Simulation summary

Compound & Space group & Case & Theory & Calculated energy gap [eV] & measured \\
\hline
gallium arsenide GaAs & - & at 1 GPa & HSE06@PBE & 1.38 & GaAs (F-43m) at ambient pressure: band gap = 1.42 eV (300 K) \\
rock-salt SrTe & Fm-3m & - & GW (G0W0 from PBE) & 2.76 & smallest direct gap = 3.6 eV (optical spectroscopy) \\
rutile O$_{2}$Sn & P4$_{2}$/mnm, no. 136 & -1% biaxial strain in the (001) plane & HSE03 & 2.60 & unstrained O2Sn (tetragonal, P42/mnm): band gap = 3.6 eV \\
indium gallium aluminum nitride InGaAlN$_{3}$ & P3m1, no. 156 & -2.4% biaxial strain in the (0001) plane, other dimensions held & DFT-LDA & 0.90 & - \\
Na3As-type Na$_{3}$Sb & - & - & GW (G0W0 from PBE) & 1.00 & band gap = 1.1 eV (hexagonal, Na3As type, n-type) \\
LiAg intermetallic & P4/mmm, no. 123 & 3 + 3 superlattice & DFT (PBEsol) & 0.00 & - \\
Cs$_{2}$FH & P4/mmm, no. 123 & - & HSE06@PBE & 3.42 & - \\
pyrite-type RuSe$_{2}$ & - & at 4.5 GPa & GLLB-SC & 0.94 & RuSe2 (Pa-3) at ambient pressure: band gap = 0.76 eV (single crystal, optical absorption) \\
MgZnTe2 & P-4m2 & -0.5% biaxial strain in the (001) plane & hybrid DFT (HSE06) & 2.50 & - \\
MgCu2-type BaRh$_{2}$ & - & on the lattice of SrRh2 & DFT (PBE) & 0.00 & unstrained BaRh2 (C15, Fd-3m): band gap = 0 eV (a metal, no gap) \\
fluorite CdF$_{2}$ & Fm$\bar{3}$m, no. 225 & at 5 GPa & WC & 3.08 & CdF2 (Fm-3m) at ambient pressure: band gap = 8.0 eV (approximate value) \\
gallium nitride GaN & - & at 9 GPa & GW (G0W0 from PBE) & 3.43 & GaN (wurtzite, P63mc) at ambient pressure: band gap = 3.44 eV (300 K) \\
rock salt MgS & Fm$\bar{3}$m, no. 225 & - & PBE0 & 4.57 & - \\
delta-H$_{2}$Nb & - & - & DFT (r2SCAN) & 0.00 & - \\
MgPb$_{2}$S$_{2}$Se & P$\bar{3}$m1, no. 164 & on the lattice of Pb2CdS2Se & DFT (PBEsol) & 0.43 & - \\
lead titanium oxide PbTiO$_{3}$ & P4mm, no. 99 & +0.75% biaxial strain in the (001) plane & r2SCAN0 & 3.90 & - \\
Ag2AlGaTe4 & I-4 & - & HSE06@PBE & 1.52 & - \\
BN & Fmm2, no. 42 & -1.5% biaxial strain in the (010) plane & HSE06@PBE & 4.71 & unstrained BN (hexagonal, P63/mmc): band gap = 5.97 eV (single crystal) \\
layered alpha-AlLiO$_{2}$ & - & +1.12% shear strain between [0001] and [1-100] & HSE06@PBE & 8.29 & - \\
zinc blende AlP & - & - & GW (G0W0 from PBEsol) & 2.28 & band gap = 2.45 eV (zincblende, 298 K, indirect) \\
sodium bromide NaBr & Cmcm, no. 63 & on the lattice of InBr & r2SCAN+D4 & 3.86 & unstrained NaBr (rock-salt, Fm-3m): band gap = 7.5 eV (approximate) \\
C & Fd-3m & +1.6% biaxial strain in the (001) plane & PBE0@PBE & 5.31 & C (diamond, Fd-3m): band gap = 5.45 eV (undoped) \\
indium phosphide InP & - & - & hybrid DFT (HSE06) & 1.49 & band gap = 1.35 eV (cubic (-43m)) \\
KYS2 & R-3m & +1.5% biaxial strain in the (0001) plane, other dimensions held & DFT (r2SCAN) & 2.80 & KYS2 (R-3m): band gap = 4.01 eV (doped, band edge in photoluminescence excitation) \\
cubic BaCl2 & Fm-3m & at 4 GPa & GW (G0W0 from PBE) & 8.05 & - \\
rock-salt PbSe & Fm-3m & +4.5% uniaxial strain along [001] & HSE06@PBE & 0.62 & unstrained PbSe (halite, Fm-3m): band gap = 0.27 eV \\
N$_{2}$SiZn & R3m, no. 160 & +1.5% biaxial strain in the (0001) plane & HSE06@PBE & 2.03 & - \\
Al$_{2}$As$_{2}$InSb & I$\bar{4}$m2, no. 119 & - & PBE0@PBE & 2.01 & - \\
β-PdZn & P4/mmm, no. 123 & - & MS2 & 0.00 & - \\
Hf3ZrN4 & Pm-3m & on the lattice of Hf3TiN4 & DFT (PBEsol) & 0.00 & - \\
L12 AgPt$_{3}$ & - & - & DFT (PBEsol) & 0.00 & - \\
rock salt SeSr & Fm$\bar{3}$m, no. 225 & +6.75% shear strain between [001] and [110] & DFT (PBEsol) & 1.87 & unstrained SeSr (NaCl type, Fm-3m): optical gap = 3.73 eV (300 K, absorption edge) \\